compound; space group; system; experiment; method; remark; net spin moment [μ_B/atom]
CdFe₃O₄; R-3m, no. 166; -; -; PBEsol+SOC; -; 0.0
VFeIrNi; Pmmm, no. 47; (001)-plane biaxial strain: +1%, cell clamped out of plane; -; LDA; doubtful; 0.4
La₃LuCo₄Sn₂; Amm2, no. 38; at 4.5 GPa; -; PBEsol; -; 0.1
CrPt₂In; P4/mmm, no. 123; (001) in-plane biaxial strain of +1.2%; -; LDA; -; 0.0
Co₃Fe₅; Pmm2, no. 25; -; -; HSE06; -; 2.6
KMnBiCl6; P312; spins ferromagnetic; -; LAK; -; 0.6
Sr₂RuFeO₆; C2/m, no. 12; uniaxial [100] strain of -1%; -; BEEF-vdW; doubtful: the result may owe much to the strain of another method's geometry; 0.7
D022 VPt₃; I4/mmm, no. 139; uniaxial [001] strain of -2%; unstrained VPt3 (I4/mmm): saturation moment per atom = 0.025 μB (4.2 K, high-field magnetization to 150 kOe); PBEsol; -; 0.1